cubic Mg₂Si, (311) slab, slab thickness = 5.7 Å
functional: r2SCAN
calculated energy gap: 0.00 eV
lab value: bulk Mg2Si (Fm-3m): band gap = 0.77 eV (extrapolated to 0 K)

PdSr₂, film, in (001) orientation,, thickness ~10 Å, Ca replacing the outermost Sr atoms
functional: SOGGA
calculated energy gap: 0.00 eV

γ′-GaSe [R-3m]
functional: DD-RSH-CAM
calculated energy gap: 2.08 eV
lab value: GaSe (phase not stated): band gap = 2.05 eV (298 K)

Al₂NbRhRu₂ [P4mm], (110) slab, slab thickness = 6.5 Å
functional: r2SCAN
calculated energy gap: 0.00 eV